Computed values

HSE06 hybrid DFT run on CuCr2O4 (I41/amd) finished: largest atom-resolved magnetic moment = 2.43 μ_B, Js = 0.00 T, energy of the lowest non-ferromagnetic order relative to the ferromagnetic state = -11 meV per magnetic atom; vs observed: ordered moment = 2.61 μB (for Cr, the total of its ferrimagnetic and antiferromagnetic components, at 2 K, by neutron diffraction, on a powder), saturation moment per atom = 0.071 μB (tetragonal spinel (c/a < 1), approximate)
r2SCAN meta-GGA run on tetragonal LiFeP (P4/nmm) finished: largest atom-resolved magnetic moment = 2.39 μ_B, Js = 0.00 T, magnitude of the spin polarization at the Fermi level = 0.00 %, energy of the lowest non-ferromagnetic order relative to the ferromagnetic state = -166 meV per magnetic atom
QSGW run on cubic Hg3S2F2 (I213) finished: Eg^dir (QSGW) = 4.22 eV
r2SCAN meta-GGA run on tetragonal Mn2Fe (I4/mmm) finished: net magnetic moment μ = 0.0 μB/atom